Calculated properties

Q: What does DFT (LDA) give for AgCu (space group #141)?
A: The formation energy is 0.1 eV per atom.

Task: estimate the DFT-r2SCAN result for CuPt3Y2 (space group #166).
Answer: formation energy -1.0 eV per atom

Task: estimate the PET-MAD-S 1.6+D3(BJ) (machine-learned potential) result for Ag3VSe4 (space group P-43m).
Answer: formation energy -0.3 eV per atom

Q: What does PET-OMAD-S (machine-learned potential) give for Cl2ILi (space group #194)?
A: The formation energy is -1.0 eV per atom.

Task: estimate the DFT-r2SCAN result for LuSnSbTe4 (space group R3m) (remark: doubtful: it includes the strain energy of another functional's geometry).
Answer: formation energy -0.7 eV per atom

Q: What does PET-OMat-S (machine-learned potential) give for Bi3SSe2Te3Tl3 (space group #8)?
A: The formation energy is -0.4 eV per atom.

Task: estimate the PET-MAD-S 1.6 (machine-learned potential) result for Cd2Pb2AsP2Sb (space group C2).
Answer: formation energy 0.0 eV per atom

Q: What does DFT (LDA) give for Cl2NbTe2 (space group #12) (remark: doubtful: it includes the strain energy of another functional's geometry)?
A: The formation energy is -0.8 eV per atom.

Task: estimate the r²SCAN+rVV10+SOC result for InP2Sb2Tl3 (space group #5).
Answer: formation energy 0.1 eV per atom

Q: What does DFT (LDA) give for CdSnSrZn2 (space group #44)?
A: The formation energy is -0.3 eV per atom.

Task: estimate the WC result for Sc2InAl3N6 (space group P-3m1) (remark: doubtful: it includes the strain energy of another functional's geometry).
Answer: formation energy -1.5 eV per atom

Task: estimate the DFT-HSE06 result for NaNbS3 (space group #148).
Answer: formation energy -1.1 eV per atom

Q: What does MACE-MPA-0 (machine-learned potential) give for Mn4NiPt3 (space group #123)?
A: The formation energy is -0.3 eV per atom.

Q: What does vdW-DF3-opt2 give for Al4S2SeTe (space group #160)?
A: The formation energy is -0.7 eV per atom.

Task: estimate the DFT-PBEsol result for IrPTe (space group #198).
Answer: formation energy -0.6 eV per atom

Q: What does DFT-PBEsol give for Mo5W3 (space group #229)?
A: The formation energy is 0.0 eV per atom.

Q: What does DFT-r2SCAN give for kullerudite (NiSe2)?
A: The formation energy is -0.3 eV per atom.
As measured, NiSe2 (Pa-3) has a formation enthalpy of -108.9 kJ/mol (298 K, quoted from Gmelin's Handbook of Inorganic Chemistry).

Task: estimate the DFT-HSE06 result for VWIr2 (space group Cmmm).
Answer: formation energy -0.5 eV per atom

Q: What does HSE06+D3(BJ) give for AgH4NS4W (space group #82)?
A: The formation energy is -0.4 eV per atom.

Task: estimate the DFT-PBEsol result for AuAlSe2 (space group P42/m).
Answer: formation energy -0.5 eV per atom

Q: What does DFT-r2SCAN give for Ga2Ir2Sc (space group #139)?
A: The formation energy is -0.6 eV per atom.

Task: estimate the r²SCAN+rVV10 result for K2GaO2F (space group P-3m1) (remark: doubtful: it includes the strain energy of another functional's geometry).
Answer: formation energy -2.2 eV per atom

Task: estimate the DFT-r2SCAN result for HfTiZn2 (space group Fm-3m).
Answer: formation energy -0.2 eV per atom

Q: What does DFT (LDA) give for AlTaZn2 (space group #123) (remark: doubtful: it includes the strain energy of another functional's geometry)?
A: The formation energy is -0.2 eV per atom.